Task: estimate the SevenNet-l3i5+D3(BJ) (machine-learned potential) result for NaYSn2O6 in P4/mmm (remark: without LO-TO splitting).
Answer: highest zone-center phonon frequency 753 cm⁻¹

Q: What does DFT-r2SCAN give for PuRu3C in Pm-3m?
A: The volume is 14.3 Å³ per atom.

Task: estimate the DFT-PBEsol result for Pb2GeHgTe4 in Cmmm (on the lattice of Pb2SnHgTe4).
Answer: density of states within about 0.2 eV of the Fermi level 0.361 states/eV per atom

Task: estimate the DFT-HSE06 result for CaAgAs in P-6m2.
Answer: formation energy -0.76 eV per atom

Task: estimate the PBEsol+SOC result for WCo3 in P4/mmm.
Answer: density of states within about 0.2 eV of the Fermi level 1.012 states/eV per atom, largest spin moment on one atom 1.721 μB and largest orbital moment on one atom, in size 0.064 μB

Q: What does DFT (LDA) give for Sc4Hf2TlIn in P4/mmm (biaxial ε_∥ = +1.5%, (001) plane)?
A: The density of states within about 0.4 eV of the Fermi level is 1.058 states/eV per atom.

Q: What does rSCAN give for lanthanum diphosphide (LaP2) in Fm-3m?
A: The volume is 26.5 Å³ per atom.
Measurements on LaP2 (Cc) find a volume of 22.77 Å³/atom (diffraction).

Q: What does MS2 give for HfZrSi2C4 in P3m1?
A: The median energy of the optical transitions is 3.635 eV.

Q: What does DFT-r2SCAN give for Nb3AlN in Cmcm?
A: The formation energy is -0.76 eV per atom.

Q: What does DFT (LDA) give for Ti2SnS3Se3 in P3m1 (-0.5% uniaxial strain parallel to [1-100])?
A: The theoretical band gap is 0.00 eV.

Task: estimate the MS1 result for Ta2Pd2AlIn in P-4m2.
Answer: formation energy -0.24 eV per atom

Q: What does DFT-PBEsol give for MoWCr4 in Pmma?
A: The density of states within about 0.4 eV of the Fermi level is 1.317 states/eV per atom.